DFT results

orthorhombic molybdenum monoboride was studied in MACE-MPA-0 (machine-learned potential), where its atomic volume equals 10.4 A^3/atom. In experiments on MoB (I41/amd), the volume is 10.23 Å³/atom (diffraction). Within GGA-PBEsol, hexagonal Sc2TeSe (P-6m2) (uniaxial strain ε = +1.5% along [0001]) is found to have an atomic volume of 22.2 A^3/atom. Within GGA-PBEsol, tetragonal Zn2CuMg3 (P4/mmm) is found to have an atomic volume of 16.5 A^3/atom. Ta3Ru (P4/mmm) was studied in PET-OMat-S (machine-learned potential), where its atomic volume equals 17.1 A^3/atom. Al5P3As2 (Imm2) (at 1 GPa) was studied in PBEsol+D3, where its atomic volume equals 20.9 A^3/atom. hexagonal CuPdEu2P2 (P-6m2) was studied in HISS, where its atomic volume equals 20.8 A^3/atom. Within PET-MAD-S 1.6+D3(BJ) (machine-learned potential), monoclinic Sc2LaCs3S6 (Cm) is found to have an atomic volume of 27.7 A^3/atom. orthorhombic HfGe (Cmcm) was studied in r2SCAN meta-GGA, where its atomic volume equals 18.1 A^3/atom. monoclinic TlNa2KBr4 (P2/m) was studied in HSE03, where its atomic volume equals 32.1 A^3/atom. tetragonal In3NaP2Te2 (P-4m2) was studied in r2SCAN meta-GGA, where its atomic volume equals 31.4 A^3/atom. Within SevenNet-0 (machine-learned potential), cubic ScBa2AsS6 (Fm-3m) is found to have an atomic volume of 24.2 A^3/atom. tetragonal AlGa2AuAs4 (I-42m) was studied in HSE06 hybrid DFT, where its atomic volume equals 23.2 A^3/atom. Within HSEsol, cubic rhenium trioxide (Pm-3m) is found to have an atomic volume of 12.8 A^3/atom. Measurements on ReO3 (Pm-3m) find a volume of 13.02 Å³/atom (diffraction). monoclinic Al3Ru (C2/c) was studied in GGA-PBEsol, where its atomic volume equals 14.9 A^3/atom. monoclinic Hg3CdZnSTe4 (Cm) was studied in r2SCAN meta-GGA, where its atomic volume equals 31.9 A^3/atom. Within r2SCAN+D3(BJ)-ATM+SOC, TiNb2Sn (P42/mmc) is found to have an atomic volume of 18.2 A^3/atom. Within HISS, orthorhombic ZnPdHf4 (Cmmm) is found to have an atomic volume of 19.7 A^3/atom. gamma-tin nitride was studied in PET-OMat-S+D3(BJ) (machine-learned potential), where its atomic volume equals 13.3 A^3/atom. Rb2SrCd2S4 (C2/m) (+2% biaxial strain in the (001) plane) was studied in GGA-PBEsol, where its atomic volume equals 28.7 A^3/atom. monoclinic Hf3S4Te2 (C2/m) (-1% isotropic strain within the (100) plane) was studied in HSE06+D3(BJ), where its atomic volume equals 24.2 A^3/atom. Within r2SCAN meta-GGA, trigonal AlIn2P2As (P3m1) (-1.5% isotropic strain within the (0001) plane) is found to have an atomic volume of 24.2 A^3/atom. Within PET-OMat-S (machine-learned potential), wurtzite-stannite CdCu2SiS4 is found to have an atomic volume of 19.5 A^3/atom. In experiments on it, the volume is 19.24 Å³/atom (diffraction). Within mBEEF, tetragonal BiZn4CsAs2 (P4/mmm) is found to have an atomic volume of 25.4 A^3/atom. Within BLYP, Mg3Zn2Se2Te3 (R3m) (+2% biaxial strain in the (10-10) plane) is found to have an atomic volume of 32.5 A^3/atom. AgPbInS3 (Cm) was studied in SCAN+rVV10, where its atomic volume equals 26.4 A^3/atom. Within HSE06 hybrid DFT, orthorhombic Pd2Ta (Immm) is found to have an atomic volume of 15.5 A^3/atom. Experimentally, Pd2Ta (Immm) has a volume of 15.36 Å³/atom (diffraction). FrOsF6 (R-3m) (-2% biaxial strain in the (10-10) plane) was studied in HSE06 hybrid DFT, where its atomic volume equals 20.3 A^3/atom. orthorhombic Zn3MgO4 (Amm2) was studied in PBEsol+D3(BJ), where its atomic volume equals 12.1 A^3/atom. Within DFT-LDA, cubic Mn4NiCo3 (Im-3m) is found to have an atomic volume of 10.8 A^3/atom. InGaS2 (R3m) (-0.5% uniaxial strain along [0001]) was studied in HSE06+D3(BJ), where its atomic volume equals 22.9 A^3/atom. monoclinic NiCo3Fe8 (C2/m) was studied in HSE12s, where its atomic volume equals 12.5 A^3/atom. Within r2SCAN+SOC, orthorhombic WHf2N (Immm) is found to have an atomic volume of 16.0 A^3/atom.